Computed values

ordered GaSe0.25S0.75 (P3m1), +0.5% biaxial strain in the (0001) plane | PET-OMat-S+D3(BJ) (machine-learned potential) | frequency of the lowest Γ-point optical mode (negative values denote imaginary frequencies): 21.39 cm-1
FeIr2Sn3 (Cmmm), on the lattice of FeCo2Sn3 | DFT (r2SCAN) | net magnetization: 0.3 μ_B/atom
CuBiS3 (R-3c), at 6 GPa | PBEsol+D3 (remark: doubtful) | near-Fermi-level density of states (DOS, window half-width ≈ 0.2 eV): 0.361 states/eV per atom
ordered CsPbCl1.5Br1.5 (Pmmm), +2.4% uniaxial strain along [010] | SevenNet-0 (machine-learned potential) | cell volume per atom: 41 Å3/atom
PbSiGe2 (P3m1) | DFT (PBEsol) | near-Fermi-level density of states (DOS, window half-width ≈ 0.2 eV): 0.195 states/eV per atom
In6N5P (P3m1) | DFT (PBEsol) | frequency of the lowest Γ-point optical mode (negative values denote imaginary frequencies): 33.11 cm-1
NaN3 (C2/m), at 3 GPa | GW (G0W0@PBE) | calculated band gap: 7.8 eV
4H-SrMnO3, -3% biaxial strain in the (0001) plane | DFT (PBE) (remark: not the ground state) | lattice parameter along the a axis: 5.340 Å | unit cell dimension c: 9.330 Å | volumetric mass density: 5.494 g cm⁻³ | average nearest-neighbor distance: 2.047 Å | shortest O nearest-neighbour distance: 1.879 Å | longest O bond length in the first coordination shell: 1.911 Å [experimental value: unstrained SrMnO3 (4H hexagonal perovskite, P63/mmc): a = 5.447, c = 9.083 Å (ceramic, 300 K, powder XRD)]
ordered Cd0.5Zn0.5SnO2 (Pmm2) | PBE+D3(BJ) | ΔH_f: -1.1 eV/atom
K2Ca2AsSb (P4mm) | DFT (PBEsol) | elastic constant C33: 35.11 GPa | elastic constant C44: 6.55 GPa | Poisson's ratio ν_H in the Hill approximation: 0.289 | longitudinal sound velocity v_l (polycrystalline): 3.557 km s⁻¹ | shear sound speed (polycrystalline): 1.936 km s⁻¹ | Debye temperature from elastic constants: 196.2 K
TiWN (P3m1) | DFT (r2SCAN) | near-Fermi-level density of states (DOS, window half-width ≈ 0.2 eV): 0.390 states/eV per atom | average v_F: 5.513 10⁵ m/s
ordered Sr0.5Ca0.5O (P-6m2) | MACE-MPA-0 (machine-learned potential) | Voigt–Reuss–Hill shear modulus: 45.80 GPa | E_Hill: 118.3 GPa | elastic constant C11: 175.3 GPa | elastic constant C12: 76.33 GPa | elastic constant C13: 25.48 GPa | elastic constant C33: 246.1 GPa